Computed values

compound & symmetry & case & theory & remark & result & measured \\
\hline
Mo₇Ge & Pm3̄ & - & MACE-MPA-0 (machine-learned potential) & - & cell volume per atom 15.5 Å³ per atom & - \\
Ba4Tl3InBi3As & Cm & - & DFT-PBEsol & doubtful & mean electronic dielectric constant ε∞ 16.39; mean long-wavelength refractive index 4.048 & - \\
ZnHg₂TeSSe & P2₁ & - & PET-MAD-S 1.6 (machine-learned potential) & - & frequency of the lowest Γ-point optical mode (negative values denote imaginary frequencies) 21.07 1/cm & - \\
Ga₄NP₂Sb & P3m1 & -1% [11̄00] uniaxial strain & DFT-PBEsol & without LO-TO splitting & highest phonon wavenumber at q = 0 (without LO–TO splitting) 589 1/cm & - \\
Sn₂Ge₉Si & P3m1 & - & DFT-PBEsol & - & a-axis lattice constant 4.110 Å; c-axis length 20.09 Å; calculated density 5.194 g cm⁻³; mean nearest-neighbour distance 2.471 Å & - \\
Na2Ag2Br3I & C2 & - & r2SCAN+D3(BJ)-ATM & doubtful: it includes the strain energy of another functional's geometry & formation energy -1.13 eV/atom & - \\
Cs₂LiInF₆ & P3̄m1 & - & optB88-vdW & doubtful & directional harmonic mean hole mass ⟨1/mh*⟩⁻¹ 3.474 mₑ & - \\
ScAl₄P₅ & I4̄ & - & DFT-r2SCAN & - & mean electronic dielectric constant ε∞ 7.738; mean long-wavelength refractive index 2.782 & - \\
Mg₃Sr₃As₄P₂ & P6̄2m & - & DFT-PBEsol & - & frequency of the lowest Γ-point optical mode (negative values denote imaginary frequencies) 41.44 1/cm & - \\
In₄NP₃ & Amm2 & - & MS2 & - & calculated Eg 0.00 eV & - \\
Rb₄GaBr₅ & I4 & constrained to the K₄GaBr₅ lattice & DFT-HSE06 & - & frequency of the lowest Γ-point optical mode (negative values denote imaginary frequencies) 34.87 1/cm & - \\
Ga2GeTe & I-42d & - & DFT-HSE06 & - & a-axis lattice constant 5.979 Å; c-axis length 11.98 Å; calculated density 5.268 g cm⁻³; mean nearest-neighbour distance 2.525 Å; average distance between Te and its 4 nearest neighbours 2.749 Å & - \\
Nb & Im3̄m & -0.75% [001] uniaxial strain & DFT-r2SCAN & - & D(E) averaged from about 0.2 eV below to about 0.2 eV above EF 1.468 states/eV per atom; average Fermi velocity 5.781 10⁵ m/s; direction-averaged Drude plasma frequency 9.286 eV; Drude plasma frequency for light polarized in the basal plane 9.260 eV; c-axis unscreened plasma energy 9.338 eV; direction-averaged ρλ 3.961 10⁻¹⁶ Ω m² & unstrained Nb (Im-3m): plasma energy 7.91 eV (from infrared Drude fit, optical), plasma energy 7.21 eV (from infrared Drude fit, optical), product of resistivity and mean free path 3.72 10⁻¹⁶ Ω m² (the material constant of Mayadas et al.) \\
AgInGeTe₃S & P1 & - & DFT-HSE06 & doubtful: it includes the strain energy of another functional's geometry & mixing energy relative to AgInGeS₄ and AgInGeTe₄ in the I4̄ structure 15.92 meV per atom & - \\
ZrSiO₄ & I4₁/amd & under biaxial strain of +1% in the (110) plane & rigid-ion Morse (force field) & - & energy difference ΔE with respect to the unstrained lattice 2.363 meV per atom; mean in-plane stress σ∥ (positive = tensile) 3.423 GPa & - \\
ordered In₀.₅Al₀.₅S & Pnma & - & DFT-PBEsol & - & formation energy -0.74 eV/atom & - \\
Nb₃Mo₃AgAl & R3 & - & DFT-HSE06 & - & cell volume per atom 16.3 Å³ per atom & - \\
CoNi2Cu3Zn3Al3 & Cmm2 & - & PBEsol+DMFT & - & calculated Eg 0.00 eV & - \\
Sr3Ca5As4 & C2 & - & DFT-r2SCAN & - & formation energy -1.05 eV/atom & - \\
LaPdSb & F4̄3m & - & DFT-r2SCAN & - & cell volume per atom 26.5 Å³ per atom & - \\
Rb2K2Au4Se3S & Imm2 & - & DFT-r2SCAN & - & electron effective mass 0.41 mₑ & - \\
AlSiCN & P3m1 & +2.4% biaxial strain in the (0001) plane, other dimensions held & GLLB-SC & - & calculated Eg^dir 5.891 eV & - \\
CdTiBr6 & R-3 & - & r2SCAN+rVV10 & - & cell volume per atom 27.4 Å³ per atom & - \\
Sc₂AsTe & R3̄m & - & PET-MAD-S 1.6 (machine-learned potential) & - & formation energy -1.52 eV/atom & - \\